formula, symmetry, system, experimental value, theory, remark, result
Li6Sb2As, "P-62m, #189", -, -, DFT (r2SCAN), -, bulk modulus 37 GPa
Mg3ZnSe4, P-43m, (331) surface, -, r²SCAN+rVV10, -, specific surface energy 0.76 J/m²
indium monoselenide, "R3m, #160", -, -, "HSE06+D3, of the electrons alone, at long wavelengths", -, refractive index 2.706; optical anisotropy Δn 0.027
Ca3InN3, "P63/m, #176", -, -, DFT (r2SCAN), -, bulk modulus 80 GPa
LiCa2FeN2, "P42/mnm, #136", -, -, DFT (r2SCAN), -, bulk modulus 77 GPa
NiSc7Br12, "R-3, #148", -, -, DFT (r2SCAN), the magnetic order is undecided, site magnetic moment (max.) 0.52 Bohr magnetons; saturation magnetisation μ_0M_s 0.02 T; FM stabilisation energy against the most favourable competing order 0.0 meV per magnetic atom
ScInTe3, "R3m, #160", -, -, DFT (r2SCAN), -, average volume per atom 34.1 Å3/atom
CsGaPH, P3m1, -, -, hybrid DFT (HSE06), -, net magnetic moment μ 0.00 μ_B/atom
ordered AlSb0.5P0.5, "I-42d, #122", -, -, HSEsol, -, formation enthalpy -0.45 eV atom⁻¹
Mg3ZnS4, P-43m, -, -, Boltzmann equation in r²SCAN, -, "fraction of the phonon thermal conductivity carried by interband tunneling at 300 K (r2SCAN BTE) 1.53 %; ratio of largest to smallest principal lattice thermal conductivity at 300 K from the phonon Boltzmann equation at the r²SCAN level 1.00; smallest eigenvalue of the κL tensor at 300 K (r2SCAN-BTE) 17.75 W/m-K; r2SCAN Boltzmann-equation mean phonon linewidth relative to frequency at 300 K 0.78 %; lattice thermal conductivity (κxx + κyy + κzz)/3 at 300 K (r2SCAN, BTE) 17.75 W/m-K; mean phonon thermal conductivity κph at 300 K and 20 nm grain size calculated with the r2SCAN functional 4.88 W/m-K"
KZnAs, "P63/mmc, #194", -, -, r²SCAN+rVV10, -, calculated direct band gap 0.88 eV
Th3SiBi2, "Fddd, #70", -, -, "Meep, on r²SCAN", -, contrast for dense lines and spaces on the mask 91.2 %; reticle-induced offset in best focus between two pitches 12.8 nm
HfGeTe, "P4/nmm, #129", -, "density 9.88 g/cm³ (tetragonal, X-ray density)", vdW-DF-cx, -, density ρ 10.04 g cm⁻³; energy above the convex hull of competing phases -54 meV atom⁻¹; density of states at the Fermi level 0.15 per eV per atom
(0001)-oriented CaZn2Sb2 surface, "P-3m1, #164", -, -, r²SCAN+rVV10, -, ionisation energy 4.54 eV
Ba4CaMg3, "Pmmm, #47", -, -, DFT (r2SCAN), -, formation enthalpy -0.01 eV atom⁻¹
(10-14)-oriented Nb13Pd3 surface, "R-3m, #166", -, -, DFT (r2SCAN), -, specific surface energy 2.48 J/m²
ZrAsTe, "Immm, #71", -, -, r²SCAN+rVV10, -, average volume per atom 23.8 Å3/atom
NaAg3HfTe4, "P-43m, #215", -, -, Boltzmann equation in r²SCAN, -, fraction of the phonon thermal conductivity carried by interband tunneling at 300 K (r2SCAN BTE) 11.68 %; ratio of largest to smallest principal lattice thermal conductivity at 300 K from the phonon Boltzmann equation at the r²SCAN level 1.00; smallest eigenvalue of the κL tensor at 300 K (r2SCAN-BTE) 0.81 W/m-K; r2SCAN Boltzmann-equation mean phonon linewidth relative to frequency at 300 K 5.22 %; orientationally averaged κ_lat at 300 K from r2SCAN 0.814 W/m-K
La5P4Te, "Immm, #71", -, -, "r²SCAN+rVV10, from the Fermi surface", -, mean plasma frequency 2.78 eV
(100)-oriented Sc3Ir surface, "Pnma, #62", -, -, DFT (r2SCAN), -, workfunction 2.83 eV
spinel Lu2CdSe4, -, -, "density 6.76 g/cm³ (spinel, X-ray density)", r²SCAN+rVV10, -, density ρ 6.80 g cm⁻³; energy above the convex hull of competing phases -5 meV atom⁻¹; cohesive energy 4.75 eV atom⁻¹
wurtzstannite copper zinc tin sulfide, -, -, Cu2ZnSnS4 (I-4): formation enthalpy -0.6058 eV/atom, hybrid DFT (HSE06), -, formation enthalpy -0.58 eV atom⁻¹
TbCu3S3, R-3, -, "TbCu3S3 (trigonal, P-3): band gap 1.62 eV (conductivity)", hybrid DFT (HSE06), 4f levels left out, calculated direct band gap 2.47 eV
Rh2TaGa, "Fm-3m, #225", -, -, DFT (r2SCAN), -, formation enthalpy -0.59 eV atom⁻¹